DFT results

Compound, Space group, Case, lab value, Method, Remark, Result
monoclinic AlInLa2O6, P21/c, "neutral O vacancy, O-rich conditions", -, HSE06, -, defect formation enthalpy ΔHf 4.91 eV
cubic MnAs3, Im-3, -, -, r2SCAN, -, mean atomic volume 20.7 Å^3/atom
rhombohedral CdCaO2, R-3m, -, -, "the study of doping limits (r²SCAN, against HSE06's band edges)", -, p-type pinning level E_pin − E_VBM 0.40 eV; n-type pinning energy below the CBM -0.12 eV
monoclinic AlGaTa3Ti4C6(001), P2/m, -, -, r2SCAN, -, work function 4.08 eV
tetragonal Pd3Ti, I4/mmm, -, Pd3Ti (P63/mmc): formation enthalpy -260 kJ/mol, r2SCAN, -, E_form -0.62 eV per atom
chalcopyrite-type ZnSiP2, -, -, -, DD-r²SCANH with spin-orbit coupling, -, "smallest vertical gap relative to the band gap Eg, both from DD-r2SCANH 0.00 eV"
CoSeO3·H2O, P21/c, -, -, r²SCAN+U+rVV10, -, E_form -1.09 eV per atom
tetragonal Ru2BaSb2, I4/mmm, elements: metals, -, r²SCAN+rVV10, another defect is cheaper, ΔE for the lowest-energy site swap of two unlike atoms 4.36 eV
monoclinic SrN2O6, P21/m, without spin polarization, SrN2O6 (Pa-3): volume 13.23 Å³/atom (diffraction), r²SCAN+rVV10, -, mean atomic volume 13.3 Å^3/atom
tetragonal Au2SrO4, I41/a, -, -, r2SCAN, -, ρ 9.21 g/cc; signed distance to the hull of all other phases (positive above) -219 meV per atom; atomisation energy per atom 4.07 eV per atom
BaSrNiCu2, Cmcm, "(010) surface, no spin", -, r2SCAN, -, work function 2.12 eV
cubic AlRh2Na, Fm-3m, -, -, r2SCAN, -, mean atomic volume 14.2 Å^3/atom